First-principles data

| Crystal | Space group | Case | Theory | Remark | Calculated lowest direct bandgap [eV] | measured |
|---|---|---|---|---|---|---|
| rhombohedral Al₄CdAs₄Se | R3m | - | r²SCAN+D3(BJ) | - | 2.071 | - |
| rhombohedral ordered CdSe₀.₄Te₀.₆ | R3m | - | HSE06 hybrid DFT | - | 1.065 | - |
| tetradymite (Bi2Te2S) | R-3m | -1% uniaxial strain along [11-20] | DD-r²SCANH+SOC | - | 0.228 | unstrained Bi2Te2S (R-3m): band gap = 0.22 eV (polycrystal, from the Seebeck coefficient against temperature) |
| chalcopyrite GaCuSe₂ | - | (100) in-plane biaxial strain of +0.5% | WC | doubtful: the gap is so narrow that the bands may be crossed or inverted | 0.029 | unstrained GaCuSe2 (I-42d): band gap = 1.6 eV |
| tetragonal La₂O₂BrI | P4mm | - | HSE06+D3(BJ) | - | 4.754 | - |
| CuCNS | P63mc | +1.8% shear strain between [0001] and [1-100] | MGGAC | - | 2.908 | CuCNS (rhombohedral beta-CuCNS, R3m): smallest direct gap = 3.84 eV (film, UV-vis absorption) |
| LaAg5F8 | I-4m2 | - | r²SCANh+SOC | - | 2.371 | - |
| rhombohedral Al₄InNAs₄ | R3m | at the lattice parameters of InGa₄NAs₄ | r2SCAN meta-GGA | doubtful: the gap is so narrow that the bands may be crossed or inverted | 0.115 | - |
| orthorhombic CaSbNO₂ | Ima2 | - | DFT (PBEsol) | - | 1.065 | - |
| rhombohedral RhCsSe₂ | R3m | - | r²SCANh | - | 1.939 | - |
| monoclinic ordered In₀.₇₅Al₀.₂₅Sb | Pm | - | DFT (PBEsol) | doubtful: the gap is so narrow that the bands may be crossed or inverted | 0.045 | - |
| ZnInGaSe2STe | P1 | - | HISS | - | 2.509 | - |